formula; space group; system; experimental value; functional; calculated band gap [eV]
C7H5P; Pc; -; -; HSE06+D3; 3.80
NiAs-type BeTe; -; at 5 GPa; BeTe (F-43m) at ambient pressure: band gap = 2.8 eV; HSE06; 0.00
Cd1 Ir2 Sc1; Fm-3m; -; -; HSEsol; 0.00
C8H6S2; P21/c; +1.5% uniaxial strain along [001], other dimensions held; -; LDA; 2.68
Ca1 Ni1 Si2; P6_3/mmc; -; -; HSE06; 0.00
Ca2 Cl3 Cs2 F1 H2; C2/m; -; -; r2SCAN; 4.09
Hf1 Nb4 Se7 Te3; P3m1; -; -; rev-vdW-DF2; 0.00
ferroelectric LiNbO3; -; -; band gap = 4.09 eV (UV absorption edge); r²SCAN-L; 3.59